First-principles data

Q: What does r2SCAN give for In2MgC2 [P-3m1]?
A: The calculated electronic band gap is 0.2 eV.

Q: What does HSE06 give for GeSiO4 [C2221]?
A: The calculated electronic band gap is 6.4 eV.

Task: estimate the r2SCAN result for Al2ZnMo [I-4m2].
Answer: calculated electronic band gap 0.0 eV

Experiment gives SnCa2O4 (Pbam) a band gap of 5.05 eV.
Q: What does HSE06 give for SnCa2O4 [Pbam]?
A: The calculated electronic band gap is 4.5 eV.

Q: What does HSE06 give for AgAlS2O8 [C2/m]?
A: The calculated electronic band gap is 5.7 eV.

Q: What does HSE06 give for KO2 [C2/c]?
A: The calculated electronic band gap is 2.5 eV.

Task: estimate the HSE06 result for Zn2MgP2 [P-3m1].
Answer: calculated electronic band gap 1.2 eV

Measurements on LiSi2N3 (Cmc21) find an optical gap of 6.4 eV (the energy of exciton creation, at an unstated temperature, by diffuse reflectance).
Task: estimate the r2SCAN result for LiSi2N3 [Cmc21].
Answer: calculated electronic band gap 5.8 eV

Q: What does HSE06 give for ZnNaAs [P4/nmm]?
A: The calculated electronic band gap is 1.2 eV.

Q: What does HSE06 give for BaW2O9Se [P21]?
A: The calculated electronic band gap is 5.1 eV.

Task: estimate the HSEsol result for MnCu4Se4 [I-42m].
Answer: calculated electronic band gap 0.0 eV

Q: What does HSE06 give for Cu2KS3 [Cmcm]?
A: The calculated electronic band gap is 0.0 eV.

Task: estimate the G0W0 with spin-orbit coupling result for Ge3C6O6N2H14 [P21212].
Answer: calculated electronic band gap 6.8 eV

Q: What does HSE06 give for SrRbCl3 [Pm-3m]?
A: The calculated electronic band gap is 6.0 eV.

Q: What does r2SCAN+U give for Fe32O35 [P1]?
A: The calculated electronic band gap is 0.5 eV.

Task: estimate the r2SCAN+U result for Rb2Cu9CdV6O26 [Pm].
Answer: calculated electronic band gap 1.6 eV

Task: estimate the HSE06 result for MgScO4B [Pmc21].
Answer: calculated electronic band gap 5.3 eV

Q: What does HSE06 give for Bi2LuO4Br [P4/mmm]?
A: The calculated electronic band gap is 2.4 eV.

Q: What does GW (G0W0@r2SCAN) give for ordered Hg0.75Zn0.25S [P-43m]?
A: The calculated electronic band gap is 0.9 eV.

Q: What does HSE06 give for In2Bi3Se7I [Pnma]?
A: The calculated electronic band gap is 1.8 eV.

Task: estimate the HSE06 result for ScMgAg2F7 [Imm2].
Answer: calculated electronic band gap 4.1 eV

Task: estimate the G0W0@HSE06 with spin-orbit coupling result for schiavinatoite (NbBO4) (start: HSE06).
Answer: calculated electronic band gap 4.8 eV

Q: What does HSE06 give for Ga2ZnGeAs4 [I-42m]?
A: The calculated electronic band gap is 1.2 eV.

In experiments on Hg3Te2Br2 (I213), the band gap is 2.7 eV (cubic).
Task: estimate the GW (G0W0@HSE06) result for Hg3Te2Br2 [I213].
Answer: calculated electronic band gap 3.2 eV